Simulation summary

| crystal | symmetry | theory | result | experiment |
|---|---|---|---|---|
| CdZn4O5 | I4/mmm | r2SCAN meta-GGA | heat of formation -1.44 eV per atom | - |
| BaO6Br2 | C2/c, No. 15 | AM05 | volume 17.2 Å^3/atom | volume 17.99 Å³/atom (diffraction) |